DFT results

When neutral N_i in beta-Si3N4 (P63/m, #176) (28-atom host supercell, Si-rich regime) is calculated with PBEsol, the formation energy is 7.30 eV.
We ran TPSS on the calcium molybdenum oxide CaMoO4 (I41/amd, #141) and found that its mean electron effective mass is 1.27 m_e.
We ran PBE on Pt_Na in NaHF2 (R-3m, #166) (substitution level 1/8) and found that its theoretical widest gap near the Fermi level is 1.241 eV and its theoretical gap between filled and empty levels is 1.241 eV.
When MgCd2SeTe2 (P3m1, #156) is calculated with r²SCAN, the lattice constant a is 4.498 Å, the lattice constant c is 11.04 Å, the density is 5.006 g/cm³, the mean distance to the nearest neighbour is 2.736 Å and the shortest distance between two atoms is 2.670 Å.
We ran PBE on MnZnOTe (P3m1, #156) and found that its volume is 20.7 Å³/atom.
When a neutral Se vacancy (site 3 of 4) in Hg4TiGeSe8 (C2) (28-atom cell, from the pure elements) is calculated with PET-OMat-S+D3(BJ) (machine-learned potential), the formation energy is 1.69 eV.
When CdI2-type CoO2 is calculated with rev-vdW-DF2, the volume is 9.5 Å³/atom. When CoO2 (Cm) is measured, the volume is 10.12 Å³/atom (diffraction).
When an ultrathin sheet of hafnium tin sulfide HfSnS4 is calculated with PBEsol, the electron affinity is 6.26 eV.
We ran PBE on Ta_Ti in titanium aluminum arsenide TiAlAs (Fdd2, #43) ((001) biaxial strain ε_∥ = +2.4% (ordered-cell indexing), 1 of 8 sublattice sites) and found that its density of states within about 0.4 eV of the Fermi level is 0.348 states/eV per atom.
We ran PBEsol on the (010) surface of SnGeO4 (Cmmm) (6.6 Å film) and found that its electron affinity is 6.38 eV.
We ran PBE on the lanthanum yttrium aluminum oxide LaY2Al3O9 (P-3m1, #164) and found that its volume is 10.5 Å³/atom.
We ran PBEsol on Pb5SSe2Te2 (Cm) and found that its lattice constant a is 7.590 Å, its lattice constant b is 4.381 Å and its lattice constant c is 18.06 Å.
When Na_K in K2SbNbO6 (Pmm2, #25) (substitution level 1/8) is calculated with PBEsol, the substitution energy is 0.26 eV.
We ran PBE on CoNi2Fe (P4/mmm) and found that its density of states within about 0.4 eV of the Fermi level is 0.814 states/eV per atom, its spin polarisation near the Fermi level is -52.89 %, its shear modulus (Hill average) is 99.54 GPa, its Young's modulus (Hill average) is 255.6 GPa, its highest zone-centre vibration of the computed cell is 271.6 cm⁻¹ and its largest spin moment on one atom is 2.772 μB.
When N_O (next to 2 Sn and 1 Zn) in zinc tin oxide ZnSnO3 (C2/m, #12) (16.7% N-doped) is calculated with PBEsol+D3(BJ), the net spin moment of the cell is 1 μB and the largest spin moment on one atom is 0.282 μB.
We ran r²SCAN on Sn2PtS3Se3 (Cm) and found that its mean electron effective mass is 0.76 m_e.